CaMnB4 (space group Pbam)
functional: r²SCAN
largest site-resolved magnetic moment: 2.09 μB
magnetization: 0.00 T
modulus of the electron spin polarization P(E_F): 0.00 %
energy change from FM to the most stable non-FM ordering: -109 meV per magnetic atom

MnSc2GeO6 (space group R3)
functional: r2SCAN+U
largest site-resolved magnetic moment: 4.20 μB
magnetization: 0.00 T
energy change from FM to the most stable non-FM ordering: -4 meV per magnetic atom

CuMnPt2O6 (space group No. 65)
functional: r2SCAN+U
largest site-resolved magnetic moment: 4.25 μB
magnetization: 0.00 T
energy change from FM to the most stable non-FM ordering: -32 meV per magnetic atom

Cs2VSe3 (space group No. 12)
functional: r²SCAN
largest site-resolved magnetic moment: 0.52 μB
magnetization: 0.00 T
energy change from FM to the most stable non-FM ordering: -87 meV per magnetic atom

MnGaAl2Sb3Se (space group No. 160)
functional: HSE
largest site-resolved magnetic moment: 4.47 μB
magnetization: 0.00 T
energy change from FM to the most stable non-FM ordering: -26 meV per magnetic atom

Mn3Co4Ge6 (space group No. 35)
functional: r²SCAN
largest site-resolved magnetic moment: 3.99 μB
magnetization: 0.70 T
modulus of the electron spin polarization P(E_F): 16 %
energy change from FM to the most stable non-FM ordering: 8 meV per magnetic atom

Tb3YN2 (space group No. 194)
functional: r²SCAN
remark: 4f moments left out
largest site-resolved magnetic moment: 0.32 μB
magnetization: 0.00 T
modulus of the electron spin polarization P(E_F): 0.00 %
energy change from FM to the most stable non-FM ordering: -8 meV per magnetic atom

Li2Mn2OF6 (space group No. 2)
functional: r2SCAN+U
remark: the magnetic order is undecided
largest site-resolved magnetic moment: 3.32 μB
magnetization: 0.79 T
energy change from FM to the most stable non-FM ordering: 0.0 meV per magnetic atom

Hf4V3C3Cl8 (space group No. 164)
functional: r²SCAN
largest site-resolved magnetic moment: 2.38 μB
magnetization: 0.00 T
modulus of the electron spin polarization P(E_F): 0.00 %
energy change from FM to the most stable non-FM ordering: -131.8 meV per magnetic atom

MnAlSi (space group F222)
functional: r2SCAN+rVV10
largest site-resolved magnetic moment: 1.57 μB
magnetization: 0.00 T
energy change from FM to the most stable non-FM ordering: -256.6 meV per magnetic atom

Na2NiSnO4 (space group No. 12)
functional: r2SCAN+U
remark: the magnetic order is undecided
largest site-resolved magnetic moment: 1.70 μB
magnetization: 0.17 T
energy change from FM to the most stable non-FM ordering: -2 meV per magnetic atom

Sr2La (space group P4/nmm)
functional: r²SCAN
largest site-resolved magnetic moment: 0.06 μB
magnetization: 0.00 T
modulus of the electron spin polarization P(E_F): 0.00 %
energy change from FM to the most stable non-FM ordering: -38 meV per magnetic atom

infinite-layer SrFeO2
functional: r2SCAN+U
largest site-resolved magnetic moment: 3.38 μB
magnetization: 0.00 T
energy change from FM to the most stable non-FM ordering: -130 meV per magnetic atom
lab value: ordered moment = 3.6 μB (for Fe, 10 K, neutron powder diffraction)

Cs4FeRuO6 (space group No. 13)
functional: r2SCAN+U
remark: the magnetic order is undecided
largest site-resolved magnetic moment: 3.71 μB
magnetization: 0.00 T
energy change from FM to the most stable non-FM ordering: -11 meV per magnetic atom

Mn2Fe3Ga3 (space group No. 47)
functional: r²SCAN
largest site-resolved magnetic moment: 3.16 μB
magnetization: 1.52 T
modulus of the electron spin polarization P(E_F): 19 %
energy change from FM to the most stable non-FM ordering: 34 meV per magnetic atom

TcH8As4O16 (space group No. 2)
functional: HSE06+D3
largest site-resolved magnetic moment: 1.75 μB
magnetization: 0.00 T
energy change from FM to the most stable non-FM ordering: -3 meV per magnetic atom

IrVO4 (space group No. 109)
functional: r2SCAN+U
largest site-resolved magnetic moment: 0.82 μB
modulus of the electron spin polarization P(E_F): 70 %

calcium diazenide (space group No. 139)
functional: r²SCAN
largest site-resolved magnetic moment: 0.25 μB
magnetization: 0.00 T
modulus of the electron spin polarization P(E_F): 0.00 %
energy change from FM to the most stable non-FM ordering: -43 meV per magnetic atom

VWSe2S2 (space group No. 187)
functional: r2SCAN+rVV10
remark: the magnetic order is undecided
largest site-resolved magnetic moment: 0.96 μB
modulus of the electron spin polarization P(E_F): 20 %

Mn3Fe4Co8Ga (space group No. 221)
functional: r²SCAN
largest site-resolved magnetic moment: 3.19 μB
magnetization: 2.06 T
modulus of the electron spin polarization P(E_F): 10 %
energy change from FM to the most stable non-FM ordering: 248 meV per magnetic atom

Li2Ba3Fe4As6 (space group No. 71)
functional: r²SCAN
largest site-resolved magnetic moment: 3.12 μB
magnetization: 0.00 T
energy change from FM to the most stable non-FM ordering: -342 meV per magnetic atom

TiNb3Al20 (space group No. 149)
functional: r²SCAN
largest site-resolved magnetic moment: 0.95 μB
magnetization: 0.07 T
modulus of the electron spin polarization P(E_F): 26 %
energy change from FM to the most stable non-FM ordering: 8 meV per magnetic atom

PbBiMnO4 (space group No. 4)
functional: r2SCAN+U
largest site-resolved magnetic moment: 3.40 μB
magnetization: 0.41 T
energy change from FM to the most stable non-FM ordering: 3 meV per magnetic atom

MnFe2Pt (space group No. 123)
functional: r²SCAN
largest site-resolved magnetic moment: 3.80 μB
magnetization: 2.16 T
modulus of the electron spin polarization P(E_F): 39 %
energy change from FM to the most stable non-FM ordering: 5 meV per magnetic atom

La3YNi2Ti2O12 (space group No. 2)
functional: r²SCAN
largest site-resolved magnetic moment: 1.59 μB
magnetization: 0.00 T
energy change from FM to the most stable non-FM ordering: -83 meV per magnetic atom

OsW2Te4 (space group No. 12)
functional: r2SCAN+rVV10
remark: the magnetic order is undecided
largest site-resolved magnetic moment: 0.28 μB
magnetization: 0.00 T
modulus of the electron spin polarization P(E_F): 0.00 %
energy change from FM to the most stable non-FM ordering: -3 meV per magnetic atom

ZnTaMo3O8 (space group No. 4)
functional: r2SCAN+U
remark: the magnetic order is undecided
largest site-resolved magnetic moment: 1.62 μB
magnetization: 0.00 T
energy change from FM to the most stable non-FM ordering: -122 meV per magnetic atom

Sc3Co4Ag (space group No. 229)
functional: r²SCAN
largest site-resolved magnetic moment: 1.43 μB
magnetization: 0.00 T
modulus of the electron spin polarization P(E_F): 0.00 %
energy change from FM to the most stable non-FM ordering: -4 meV per magnetic atom

La2CuFeO6 (space group No. 148)
functional: r2SCAN+U
largest site-resolved magnetic moment: 3.75 μB
magnetization: 0.30 T
energy change from FM to the most stable non-FM ordering: 115 meV per magnetic atom

V2O3F (space group No. 51)
functional: r2SCAN+U
remark: the magnetic order is undecided
largest site-resolved magnetic moment: 1.46 μB
magnetization: 0.56 T
energy change from FM to the most stable non-FM ordering: 1 meV per magnetic atom

manganese silicon nitride (space group No. 29)
functional: r²SCAN
largest site-resolved magnetic moment: 3.86 μB
magnetization: 0.00 T
energy change from FM to the most stable non-FM ordering: -309 meV per magnetic atom

YMg9 (space group R-3m)
functional: r²SCAN
remark: the magnetic order is undecided
largest site-resolved magnetic moment: 0.08 μB
magnetization: 0.01 T
modulus of the electron spin polarization P(E_F): 3 %
energy change from FM to the most stable non-FM ordering: 1 meV per magnetic atom